With r2SCAN+rVV10, we obtain for magnetite (Fe3O4) (space group Fd-3m) (at p = 10 GPa) a volume of 10.2 Å³ per atom. When Fe3O4 (Fd-3m) at ambient pressure is measured, the volume is 10.54 Å³/atom (12 K, diffraction).